DFT results

Q: What does DFT (PBEsol) give for Cr2Nb2C3 in I4/mmm?
A: The lattice constant a is 4.190 Å, the lattice constant c is 8.575 Å, the density is 7.188 g/cm³ and the mean distance to the nearest neighbour is 2.045 Å.

Task: estimate the DFT (PBEsol) result for SnSiO4 in P2 (under 4.5 GPa pressure).
Answer: lattice constant a 5.734 Å, lattice constant b 4.747 Å, lattice constant c 8.279 Å, density 4.712 g/cm³, mean distance to the nearest neighbour 1.718 Å and shortest distance from Sn to its first shell of neighbours 1.929 Å

Q: What does DFT (PBEsol) give for Y2Sc3N5 in I4/mmm?
A: The lattice constant a is 3.295 Å, the lattice constant c is 23.09 Å, the density is 5.072 g/cm³ and the mean distance to the nearest neighbour is 2.238 Å.

Q: What does DFT (PBE) give for CoNiGeSi in Pmn21 (biaxially strained by -3.6% in the (001) plane)?
A: The lattice constant a is 3.131 Å, the lattice constant b is 5.131 Å, the lattice constant c is 6.103 Å, the density is 7.396 g/cm³, the mean distance to the nearest neighbour is 2.282 Å and the shortest distance from Co to its first shell of neighbours is 2.304 Å.

Q: What does DFT (PBEsol) give for Pb4S3Se in R-3m (-2% biaxial strain in the (0001) plane)?
A: The lattice constant a is 4.121 Å, the lattice constant c is 42.09 Å, the density is 8.080 g/cm³, the mean distance to the nearest neighbour is 2.946 Å, the shortest distance from Se to its first shell of neighbours is 3.015 Å and the longest distance from Se to its first shell of neighbours is 3.015 Å.

Q: What does rev-vdW-DF2 give for Ge3C2 in Imm2 (under 16 GPa pressure)?
A: The lattice constant a is 2.869 Å, the lattice constant b is 2.875 Å, the lattice constant c is 30.36 Å, the density is 6.417 g/cm³, the mean distance to the nearest neighbour is 2.017 Å and the shortest distance from C to its first shell of neighbours is 1.657 Å.

Task: estimate the DFT (r2SCAN) result for orthorhombic perovskite sodium trifluorozincate.
Answer: lattice constant a 5.591 Å, lattice constant b 7.707 Å, lattice constant c 5.356 Å, density 4.184 g/cm³ and mean distance to the nearest neighbour 2.074 Å
When NaZnF3 (Pnma) is measured, a = 5.579, b = 7.765, c = 5.409 Å (293 K, diffraction, on the paper's own axes).

Task: estimate the DFT (PBE) result for KLaPt2Sb2 in Pmm2.
Answer: lattice constant a 4.495 Å, lattice constant b 4.592 Å, lattice constant c 7.874 Å, density 8.293 g/cm³, mean distance to the nearest neighbour 2.878 Å and shortest distance from K to its first shell of neighbours 3.462 Å

Q: What does DFT (PBE) give for TaVSe5 in I4mm?
A: The lattice constant a is 6.665 Å, the lattice constant c is 11.94 Å, the density is 3.927 g/cm³, the mean distance to the nearest neighbour is 2.377 Å, the shortest distance from Se to its first shell of neighbours is 2.348 Å and the longest distance from Se to its first shell of neighbours is 2.483 Å.

Task: estimate the DFT (PBE) result for GaAl3P2As2 in Pm (biaxially strained by -1% in the (001) plane).
Answer: lattice constant a 5.552 Å, lattice constant b 3.936 Å, lattice constant c 8.002 Å, density 3.442 g/cm³, mean distance to the nearest neighbour 2.397 Å and shortest distance from P to its first shell of neighbours 2.376 Å

Task: estimate the DFT (PBEsol) result for In3GaTe2Se2 in C2 (biaxially strained by +1.5% in the (010) plane).
Answer: lattice constant a 10.69 Å, lattice constant b 8.079 Å, lattice constant c 6.770 Å, density 6.065 g/cm³, mean distance to the nearest neighbour 2.737 Å and shortest distance from Ga to its first shell of neighbours 2.453 Å

Task: estimate the DFT (PBE) result for W2AuAl5 in P4/mmm (biaxially strained by +1% in the (001) plane).
Answer: lattice constant a 3.934 Å, lattice constant c 8.244 Å, density 9.106 g/cm³, mean distance to the nearest neighbour 2.781 Å, shortest distance from Au to its first shell of neighbours 2.781 Å and longest distance from Au to its first shell of neighbours 2.820 Å